## In3 Sn4 [I4/mmm, No. 139]
r²SCAN results
V/N: 27.1 Å³/atom

## AmClF2 [Cmcm]
r²SCAN results
V/N: 17.5 Å³/atom

## Al1 Ba2 Ge3 [Fmmm, No. 69]
r²SCAN results
V/N: 28.2 Å³/atom

## C36 Laves phase TiCo2
r²SCAN results
V/N: 12.4 Å³/atom
measured: TiCo2 (Fd-3m): volume = 12.55 Å³/atom (diffraction)

## Au1 Ca1 Sn1 Y1 [F-43m, No. 216]
r²SCAN results
V/N: 25.4 Å³/atom

## Ca3 Ge8 Ni2 [Cmmm, No. 65]
r²SCAN results
V/N: 19.4 Å³/atom

## Al6 B8 O24 Y1 Yb1 [R32, No. 155]
r²SCAN results
V/N: 9.0 Å³/atom

## Na3 Ni1 Rh3 S8 [R-3m, No. 166]
r²SCAN results
V/N: 18.5 Å³/atom